Compound & Symmetry & System & Theory & Remark & Result & measured \\
\hline
MnCo$_2$B & Pnma & - & MACE-MPA-0 (machine-learned potential) & - & lowest Γ-point phonon frequency excluding acoustic modes (imaginary reported as negative) 111.8 1/cm & - \\
CoCu$_3$ & Cmmm & - & SevenNet-0 (machine-learned potential) & - & lowest Γ-point phonon frequency excluding acoustic modes (imaginary reported as negative) 103.3 1/cm & - \\
ordered Sn$_{0.125}$Si$_{0.875}$ & P-43m & - & GFN1-xTB (tight binding) & - & lowest Γ-point phonon frequency excluding acoustic modes (imaginary reported as negative) 72.42 1/cm & - \\
GaScO$_3$ & R-3 & with the lattice vectors of GaAlO$_3$ & PBEsol & - & lowest Γ-point phonon frequency excluding acoustic modes (imaginary reported as negative) 200.1 1/cm & - \\
In2GaAs3 & I-4m2 & -0.8% biaxial strain in the (001) plane & PET-OMat-S (machine-learned potential) & - & lowest Γ-point phonon frequency excluding acoustic modes (imaginary reported as negative) 49.48 1/cm & - \\
Cu2NiSn & Amm2 & - & SevenNet-0 (machine-learned potential) & - & lowest Γ-point phonon frequency excluding acoustic modes (imaginary reported as negative) 64.80 1/cm & - \\
ordered In$_{0.4}$Al$_{0.6}$P$_{0.4}$As$_{0.6}$ & Imm2 & - & revPBE+D3(BJ) & - & lowest Γ-point phonon frequency excluding acoustic modes (imaginary reported as negative) 47.35 1/cm & - \\
InAlAsSb & R3m & -3.6% biaxial strain in the (0001) plane, other dimensions held & PBE & - & lowest Γ-point phonon frequency excluding acoustic modes (imaginary reported as negative) 41.87 1/cm & - \\
AlB2-type TiB$_2$ & P6/mmm & 8 GPa & PBEsol & - & lowest Γ-point phonon frequency excluding acoustic modes (imaginary reported as negative) 547.2 1/cm & - \\
CSi7 & R3m & - & r2SCAN & - & lowest Γ-point phonon frequency excluding acoustic modes (imaginary reported as negative) 99.28 1/cm & - \\
ordered Li$_3$OCl$_{0.5}$Br$_{0.5}$ & P4/mmm & - & r²SCAN+D4 & doubtful & lowest Γ-point phonon frequency excluding acoustic modes (imaginary reported as negative) 122.0 1/cm & - \\
SbPbBiO6 & P312 & - & MACE-MPA-0 (machine-learned potential) & - & lowest Γ-point phonon frequency excluding acoustic modes (imaginary reported as negative) 61.97 1/cm & - \\
LiNbO3-type MgTiO$_3$ & - & - & r²SCAN+rVV10 & - & lowest Γ-point phonon frequency excluding acoustic modes (imaginary reported as negative) 252.6 1/cm & - \\
NbWSe$_4$ & P-6m2 & - & LDA & - & lowest Γ-point phonon frequency excluding acoustic modes (imaginary reported as negative) 26.53 1/cm & - \\
CdBe$_4$Au$_3$ & R3 & - & MACE-MPA-0 (machine-learned potential) & - & lowest Γ-point phonon frequency excluding acoustic modes (imaginary reported as negative) 67.77 1/cm & - \\
MnP-type NiGe & - & - & PBEsol & - & lowest Γ-point phonon frequency excluding acoustic modes (imaginary reported as negative) 107.5 1/cm & - \\
ordered W$_{0.5}$Mo$_{0.5}$S$_2$ & - & two-dimensional (2D) nanosheet, with the lattice vectors of WMoSe$_4$ & PBE & - & lowest Γ-point phonon frequency excluding acoustic modes (imaginary reported as negative) 132.0 1/cm & - \\
CdZnO2 & R3m & -0.5% biaxial strain in the (11-20) plane & PBE & - & lowest Γ-point phonon frequency excluding acoustic modes (imaginary reported as negative) 61.83 1/cm & - \\
zinc-blende BP & - & (001) plane strained biaxially by +3%, remaining dimensions unchanged & LDA & - & lowest Γ-point phonon frequency excluding acoustic modes (imaginary reported as negative) 777.7 1/cm & - \\
RbO$_3$Cl & R3m & with the lattice vectors of RbO$_3$Br & PBE & - & lowest Γ-point phonon frequency excluding acoustic modes (imaginary reported as negative) 57.60 1/cm; average electronic part of the relative permittivity 2.287; zero-frequency electronic refractive index (directional average) 1.512; birefringence n$_∥$ − n$_⊥$ relative to the optic axis -0.117 & unstrained RbO3Cl (R3m): refractive index = 1.572 (powder, at 589 nm, in the basal plane, grain immersion in white light) \\
CsCl-type AuCd & - & biaxially strained by +0.8% in the (001) plane & PET-MAD-S 1.6 (machine-learned potential) & - & lowest Γ-point phonon frequency excluding acoustic modes (imaginary reported as negative) 109.7 1/cm & - \\
K2Hg3Pb2S8 & C2 & - & PET-OMat-S (machine-learned potential) & - & lowest Γ-point phonon frequency excluding acoustic modes (imaginary reported as negative) 23.86 1/cm & - \\
InGa$_2$As$_3$ & I-4m2 & biaxially strained by -0.8% in the (001) plane & RPBE & - & lowest Γ-point phonon frequency excluding acoustic modes (imaginary reported as negative) 56.67 1/cm & - \\
rock-salt BaS & - & uniaxial strain ∥ [110]: +2%, transverse dimensions constant & PW91 & - & lowest Γ-point phonon frequency excluding acoustic modes (imaginary reported as negative) 126.7 1/cm & - \\
MnFeNi6 & Cmmm & - & MACE-MPA-0 (machine-learned potential) & - & lowest Γ-point phonon frequency excluding acoustic modes (imaginary reported as negative) 142.1 1/cm & - \\
Li$_2$AlPTe & P4/mmm & with the lattice vectors of Li$_2$GaPTe & PBEsol & - & lowest Γ-point phonon frequency excluding acoustic modes (imaginary reported as negative) -29.51 1/cm & - \\
LuInGa$_2$O$_6$ & P-3m1 & biaxially strained by -2% in the (0001) plane & PBEsol & - & lowest Γ-point phonon frequency excluding acoustic modes (imaginary reported as negative) 76.36 1/cm & - \\
BaGa2H2 & P-3m1 & - & PBEsol & - & lowest Γ-point phonon frequency excluding acoustic modes (imaginary reported as negative) 101.8 1/cm & - \\
hexagonal close-packed Na & - & - & PBEsol & - & lowest Γ-point phonon frequency excluding acoustic modes (imaginary reported as negative) 52.04 1/cm & - \\
PbSi$_5$C$_6$ & P3m1 & - & PET-OMAD-S+D3(BJ) (machine-learned potential) & - & lowest Γ-point phonon frequency excluding acoustic modes (imaginary reported as negative) 63.14 1/cm & - \\
InNbS$_4$ & R-3m & - & LDA & - & lowest Γ-point phonon frequency excluding acoustic modes (imaginary reported as negative) -29.22 1/cm & - \\
Sn$_3$SeTe$_2$ & P-3m1 & biaxially strained by -1.5% in the (0001) plane & PET-OMAD-S (machine-learned potential) & - & lowest Γ-point phonon frequency excluding acoustic modes (imaginary reported as negative) 28.40 1/cm & - \\